DFT results

According to HISS, orthorhombic V3B4 (space group No. 71) (uniaxial strain ∥ [100]: -1%) has a theoretical energy gap of 0.00 eV.
At the SevenNet-0 (machine-learned potential) level, tetragonal Zn4SeTe3 (space group No. 123) (remark: without LO-TO splitting) shows an ω_max(Γ) of 151 cm^-1.
At the r2SCAN meta-GGA level, rhombohedral Cs5CuAs2 (space group No. 166) shows a density of 4.661 g/cc, a mean nearest-neighbour (NN) spacing of 3.198 Å, a unit cell dimension a of 6.235 Å, a c of 27.88 Å and a mean nearest-neighbour distance of As of 2.322 Å.
According to GGA-PBEsol, tetragonal LaAu2ZnGa (space group No. 119) has a ΔEf of -0.61 eV atom⁻¹.
Experimentally, Mg2SiO4 (Fd-3m) has a highest zone-centre phonon of 837 cm⁻¹ (spinel, powder, micro-Raman). At the GGA-PBEsol level, ringwoodite (Mg2SiO4) (remark: without LO-TO splitting) shows an ω_max(Γ) of 810 cm^-1.
At the PET-OMAD-S+D3(BJ) (machine-learned potential) level, InGa3P4 (space group Amm2) shows a ΔEf of -0.30 eV atom⁻¹.
According to r2SCAN meta-GGA, Na2AgPO4 (space group I-42m) has a theoretical lowest direct band-gap energy E_dir of 3.077 eV.
According to PET-OMat-S (machine-learned potential), tetragonal Hf2TiRh3 (space group No. 123) has a VRH shear modulus G of 41.77 GPa, a VRH-averaged elastic modulus E of 116.2 GPa, an elastic modulus C11 of 213.6 GPa, an elastic modulus C12 of 156.2 GPa, an elastic modulus C13 of 156.8 GPa and an elastic modulus C33 of 246.5 GPa.
At the LAK level, tetragonal MgZrGa2 (space group No. 123) shows a DOS near EF (about ±0.2 eV) of 0.276 states/eV per atom and a mean Fermi speed of 7.900 10⁵ m/s.
According to r2SCAN meta-GGA, BeZn3S2Te2 (space group Amm2) has a theoretical energy gap of 1.54 eV.
At the r2SCAN meta-GGA level, tetragonal MgGa4 (space group No. 87) shows a ΔEf of 0.01 eV atom⁻¹.
At the r2SCAN+rVV10+SOC level, orthorhombic Cd3ZnTe4 (space group No. 38) (uniaxial strain ∥ [100]: +3%) shows an E_strained − E_unstrained of 3.745 meV per atom and a uniaxial stress (tension positive) of 1.207 GPa.